Calculated properties

Calculations on ScAlP2 in P3m1 with PBE yield a direction-averaged hole mass m_h (harmonic mean) of 2.325 m_e, a VRH shear modulus G of 17.71 GPa, a Young's modulus (Voigt–Reuss–Hill average) of 48.94 GPa, an elastic constant C11 of 99.74 GPa and an elastic constant C12 of 50.21 GPa.
With PET-MAD-S 1.6 (machine-learned potential), we obtain for Y2BiP3 in P-6m2 (remark: without LO-TO splitting) a highest Γ-point phonon frequency of 296 cm⁻¹.
Calculations on ordered Pd2Ge0.5Si0.5 in P-6m2 (at 4.5 GPa) with PBEsol yield a calculated band gap E_g of 0.00 eV.
Calculations on ordered YTa0.5Nb0.5O4 in P2 with MACE-MPA-0+D3(BJ) (machine-learned potential) yield a volume per atom of 12.5 A^3/atom.
With PBE+D4, we obtain for Al3PAs2 in C2221 a calculated band gap E_g of 1.63 eV.
Calculations on SnTiO4 in I41md with MACE-MPA-0 (machine-learned potential) yield an E_form of -2.46 eV/atom.
With PW91, we obtain for FeCoPtNi in Pmmm (+0.8% biaxial strain in the (001) plane) a volume per atom of 12.6 A^3/atom.
With PBE, we obtain for Hg2ZnS3 in P3m1 (on the lattice of Cd2ZnS3) (remark: doubtful: the k-mesh, or the interpolation on it, may be too coarse) a B_0 of 60 GPa.
With LAK, we obtain for TaV5N6 in P-6m2 a calculated band gap E_g of 0.00 eV.
With PBEsol, we obtain for Mg2CdZnSe4 in Pm a B_0 of 52 GPa.
Calculations on NiHg4 in Im-3m (at 6 GPa) with rev-vdW-DF2 yield a volume per atom of 21.4 A^3/atom.
With PBE, we obtain for InGa4AlP6 in P3m1 a calculated band gap E_g of 0.94 eV.
Calculations on ZrN in P63/mmc with RPBE yield a volume per atom of 12.8 A^3/atom. In experiments on ZrN (Fm-3m), the volume is 11.99 Å³/atom (diffraction).
With PBEsol, we obtain for ordered Ga0.5Al0.5P0.5As0.5 in R3m a direction-averaged hole mass m_h (harmonic mean) of 0.224 m_e.
Calculations on a sheet of Hf2VSe6 with PBE yield a net magnetic moment μ of 0.13 μ_B/atom.
Calculations on fluorite-type nickel disilicide with optB88-vdW yield a lowest zone-center optical phonon frequency (negative if imaginary) of 299.4 cm⁻¹.